| Crystal | Space group | Case | experiment | Method | Dominant Raman peak position (HSE06, 120–400 cm⁻¹ window) [cm^-1] | HSE06 Raman efficiency of the most intense line between 120 and 400 cm⁻¹ [10⁻⁹ per cm and steradian] | sum of HSE06 scattering efficiencies of all Raman peaks from 120 to 400 cm⁻¹ excluding longitudinal optical phonons [10⁻⁹ per cm and steradian] | Integrated intensity of the strongest Raman peak between 120 and 400 cm⁻¹ relative to the whole spectrum (HSE06) [%] | Maximum phonon frequency ω$_{max}$ at Γ (HSE06, no NAC) [cm^-1] |
|---|---|---|---|---|---|---|---|---|---|
| ZrO$_2$ | #137 | window: 120 400 | highest zone-centre phonon 648 cm⁻¹ (tetragonal, powder, Raman spectroscopy) | DFT-HSE06 | 293 | 250.9 | 331.7 | 48 | 660 |